Calculated properties

DFT (PBEsol) run on Co5Y (#191), +2.25% biaxial strain in the (0001) plane, other dimensions held finished: net magnetic moment = 1.22 μB/atom; vs lab value: unstrained Co5Y (CaCu5 type, P6/mmm): saturation moment per atom = 1.37 μB (1.4 K)
DFT (PBEsol) run on TaNi3 (Pmmn) finished: formation energy = -0.38 eV/atom
DFT (PBE) run on ordered GaSb0.5As1.5 (#44), on the lattice of Ga2AlAs3 finished: mean distance to the nearest neighbour = 2.432 Å, mean distance from the Sb site to its 4 nearest neighbours = 2.730 Å
r2SCAN meta-GGA run on GaInNAs (#160) finished: formation energy = -0.23 eV/atom
DFT (PBEsol) run on HfBaCCl (#160) finished: volume = 19.8 Å³/atom
rVV10 run on Ga2NBr (P-6m2) finished: mean electron effective mass = 0.81 m_e
r2SCAN meta-GGA run on titanium disulfide, nanosheet finished: ionization energy = 6.11 eV
r2SCAN meta-GGA run on ordered ReS0.5Se1.5, nanosheet (remark: doubtful) finished: work function = 4.57 eV
DFT (PBE) run on ordered In0.5Al0.5N (#156), +1.5% biaxial strain in the (0001) plane (remark: doubtful) finished: static dielectric constant = 11.6
DFT (PBEsol) run on ordered In0.5Al0.5P (#216) finished: density = 3.708 g/cm³, mean distance to the nearest neighbour = 2.419 Å, lattice constant a = 11.34 Å, mean distance from the P site to its 4 nearest neighbours = 2.458 Å
LAK run on PbSrSn2O6 (P-6m2) (remark: doubtful) finished: hole mass (harmonic mean over directions) = 1.315 m_e
DFT-LDA run on Fe3Co4Ni2Si3 (P-3m1) finished: density of states within about 0.4 eV of the Fermi level = 1.069 states/eV per atom, spin polarisation near the Fermi level = -53.89 %, largest spin moment on one atom = 2.630 μB
AM05 run on RuTiSb (#216), on the lattice of TiNiSb finished: density of states within about 0.2 eV of the Fermi level = 1.350 states/eV per atom, mean Fermi velocity = 2.495 10⁵ m/s
r2SCAN+D3(BJ) run on tetradymite-type Sb2SeTe2, +0.8% biaxial strain in the (0001) plane finished: energy relative to the unstrained cell = 0.989 meV/atom, mean in-plane stress, positive in tension = 0.666 GPa
rev-vdW-DF2 run on PtPdSe2 (#160) (remark: doubtful) finished: lattice constant c = 19.28 Å
CHGNet 0.3.0 (machine-learned potential) run on ordered GeS0.5Se0.5, nanosheet, +2% uniaxial strain in its plane, at right angles to a shortest lattice vector, other dimensions held (remark: doubtful: it relaxed to a cell whose proportions differ from the given one's by over 8%; without LO-TO splitting) finished: highest zone-center phonon frequency = 233 cm-1
DFT (PBE) run on Zn3SnO4 (#156) finished: formation energy = -1.25 eV/atom
DFT-LDA run on PbC (#187) finished: formation energy = 2.03 eV/atom
WC run on MgReSbBi (I4/mmm), at 2 GPa finished: density of states within about 0.2 eV of the Fermi level = 0.778 states/eV per atom
DFT (PBE) run on molybdenum ditelluride, nanosheet, -0.5% biaxial strain in its plane finished: ionization energy = 4.81 eV
DFT (PBEsol) run on NiHfSi (#216) finished: lattice constant a = 5.720 Å, density = 9.413 g/cm³, mean distance to the nearest neighbour = 2.477 Å
PBE+D3 run on CsCl-type cesium auride (#221), -1% uniaxial strain along [110] finished: computed smallest direct gap = 1.763 eV
DFT-LDA run on SbVTe4 (#187) (remark: doubtful: it includes the strain energy of another functional's geometry) finished: formation energy = -0.06 eV/atom
DFT (PBEsol) run on In4PAs2Sb (#160) finished: computed band gap = 0.00 eV
r2SCAN meta-GGA run on Al2Ta3Hf3C4 (#156) finished: volume = 14.2 Å³/atom
PET-OMat-S (machine-learned potential) run on WC-type niobium nitride, -1.2% biaxial strain in the (10-10) plane finished: volume = 10.9 Å³/atom; vs lab value: unstrained NbN (P-6m2): volume = 10.44 Å³/atom (diffraction)
PBE+D3(BJ) run on SnWS4 (#51), +1% uniaxial strain along [010], other dimensions held (remark: doubtful) finished: density of states within about 0.4 eV of the Fermi level = 0.311 states/eV per atom
SevenNet-0+D3(BJ) (machine-learned potential) run on ordered Ge0.5Si2.5N4 (#6), -0.8% biaxial strain in the (001) plane finished: volume = 10.6 Å³/atom
DFT (PBE) run on monoclinic hafnium oxide, +3% biaxial strain in the (100) plane (remark: doubtful) finished: mean distance to the nearest neighbour = 2.103 Å, shortest distance from Hf to its first shell of neighbours = 2.072 Å, longest distance from Hf to its first shell of neighbours = 2.376 Å
DFT (PBE) run on RuTaO4 (#14) finished: formation energy = -1.78 eV/atom
PET-MAD-S 1.6 (machine-learned potential) run on Al2InSc3N6 (#99), -0.8% biaxial strain in the (001) plane finished: volume = 10.5 Å³/atom
PET-MAD-S 1.6 (machine-learned potential) run on ordered Ta0.5Nb0.5C (#187) finished: shear modulus (Hill average) = 82.79 GPa, Young's modulus (Hill average) = 221.5 GPa, elastic constant C11 = 403.1 GPa, elastic constant C12 = 116.5 GPa, elastic constant C13 = 114.8 GPa, elastic constant C33 = 571.4 GPa